First-principles data

At the DFT-PBEsol level, neutral H$_{i}$ in SrPt$_{3}$Ga$_{2}$ [P6/mmm] (36-atom cell) shows an electronic density of states near the Fermi level (within about 0.4 eV) of 0.290 states/eV per atom.
At the BEEF-vdW level, Nb2MoCu [P4/mmm] shows an electronic density of states near the Fermi level (within about 0.4 eV) of 0.773 states/eV per atom.
At the vdW-DF2 level, MnFe$_{2}$ZnN [P4/mmm] shows an electronic density of states near the Fermi level (within about 0.4 eV) of 1.062 states/eV per atom, a spin polarization around the Fermi energy of -13.61 % and a largest local magnetic moment (spin contribution) of 2.482 Bohr magnetons.
At the r²SCAN+rVV10 level, YHf$_{2}$Ni$_{9}$ [C2/m] shows an electronic density of states near the Fermi level (within about 0.4 eV) of 0.934 states/eV per atom.
At the BLYP level, ScTaAu$_{8}$ [P4/m] shows an electronic density of states near the Fermi level (within about 0.4 eV) of 0.458 states/eV per atom and a ΔE$_{mix}$ vs. I4/m TaAu$_{4}$ and I4/m ScAu$_{4}$ of -18.39 meV/atom.
At the r²SCAN+rVV10+SOC level, CaNiSi$_{2}$ [C2/c] shows an electronic density of states near the Fermi level (within about 0.4 eV) of 0.388 states/eV per atom.
According to r²SCAN+SOC, Ti$_{2}$In [Cmcm] has an electronic density of states near the Fermi level (within about 0.4 eV) of 0.977 states/eV per atom.
According to WC, cubic chromium mononitride (remark: not the ground state) has an electronic density of states near the Fermi level (within about 0.4 eV) of 0.977 states/eV per atom, a spin polarization around the Fermi energy of 52.81 % and a largest local magnetic moment (spin contribution) of 1.811 Bohr magnetons. Experimentally, it has an ordered moment of 2.4 μB (for Cr, in the orthorhombic phase below the Néel point, by neutron diffraction).